Calculations on Sr$_{3}$Ir$_{2}$O$_{9}$ (#148) with DFT (r2SCAN) yield an energy of formation of -1.86 eV per atom.
With vdW-DF-cx, we obtain for ThTe$_{3}$ (#11) an energy of formation of -0.94 eV per atom.
With DFT (r2SCAN), we obtain for K$_{3}$RhHfSb$_{3}$F$_{24}$ (#25) an energy of formation of -2.80 eV per atom.
Calculations on CuAlGeSiP4 (Pc) with DFT (r2SCAN) yield an energy of formation of -0.34 eV per atom.
Calculations on WTe$_{5}$S$_{4}$O$_{30}$ (#2) with r2SCAN+D4 yield an energy of formation of -1.17 eV per atom.
With DFT (r2SCAN), we obtain for NaMnW2O8 (P-1) an energy of formation of -2.29 eV per atom.
Calculations on YHg$_{2}$ (#191) with DFT (r2SCAN) yield an energy of formation of -0.49 eV per atom.
With revTPSS, we obtain for LaNiSi2 (Cmcm) an energy of formation of -0.89 eV per atom.
Calculations on HoNb$_{4}$Se$_{8}$ (#194) with r2SCAN+rVV10 yield an energy of formation of -1.28 eV per atom.
With r2SCAN+rVV10, we obtain for B2SO6 (Cc) an energy of formation of -1.98 eV per atom.
Calculations on Ca2OSe (Pmmm) with DFT (r2SCAN) yield an energy of formation of -2.66 eV per atom.
Calculations on ordered Ba$_{0.5}$Sr$_{0.5}$AlGeN$_{3}$ (#26) with hybrid DFT (HSE06) yield an energy of formation of -0.85 eV per atom.
Calculations on AuMoN2 (P63/mmc) with DFT (PBEsol) yield an energy of formation of -0.18 eV per atom.
Calculations on NaCa$_{15}$Ir$_{8}$Ta$_{8}$O$_{48}$ (#1) with DFT (r2SCAN) yield an energy of formation of -2.64 eV per atom.
With DFT (r2SCAN), we obtain for TiV$_{12}$N$_{3}$ (#2) an energy of formation of -0.57 eV per atom.
With DFT (r2SCAN), we obtain for Sr8O7(O2) (P4/mmm) an energy of formation of -2.80 eV per atom.
With r2SCAN+U, we obtain for Mn$_{2}$Sc$_{3}$AlO$_{8}$ (#198) an energy of formation of -3.22 eV per atom.
Calculations on Li$_{2}$NiO$_{3}$ (#12) with r2SCAN+U yield an energy of formation of -1.60 eV per atom.
Calculations on MgNi$_{3}$B (#221) with r2SCAN+rVV10 yield an energy of formation of -0.22 eV per atom.
Calculations on PbMoSbO$_{4}$ (#84) with r2SCAN+U+rVV10 yield an energy of formation of -1.64 eV per atom.
With DFT (r2SCAN), we obtain for CuGe$_{4}$Te$_{4}$ (#215) an energy of formation of 0.14 eV per atom.
With DFT (r2SCAN), we obtain for Al (#6) an energy of formation of 0.06 eV per atom.
With r2SCAN+rVV10, we obtain for GeTe (#166) an energy of formation of -0.07 eV per atom. Experiment gives GeTe (R3m) a formation enthalpy of -49.6 kJ/mol (at 298 K).
Calculations on Nb3Se8Br4 (C2/m) with r2SCAN+rVV10 yield an energy of formation of -0.79 eV per atom.
With DFT (r2SCAN), we obtain for Zn$_{2}$AuO$_{3}$ (#10) an energy of formation of -0.88 eV per atom.
With r2SCAN+rVV10, we obtain for KLa$_{3}$PdPtTe$_{3}$ (#164) an energy of formation of -1.47 eV per atom.
Calculations on Sr2Lu4Si9CN16 (Cm) (no spin) with DFT (r2SCAN) yield an energy of formation of -1.43 eV per atom.
With hybrid DFT (HSE06), we obtain for La$_{2}$Bi$_{3}$Ga$_{3}$O$_{12}$ (#173) an energy of formation of -2.05 eV per atom.
With HSEsol, we obtain for Mg11Hg4SnTe16 (C222) (no spin) an energy of formation of -0.74 eV per atom.
Calculations on BiHf$_{7}$O$_{16}$ (#1) with DFT (r2SCAN) yield an energy of formation of -3.41 eV per atom.
Calculations on HfZr2TiSi6Se2 (P4mm) with DFT (r2SCAN) yield an energy of formation of -0.69 eV per atom.
Calculations on Y$_{3}$AsSe$_{3}$ (#221) with r2SCAN+rVV10 yield an energy of formation of -2.01 eV per atom.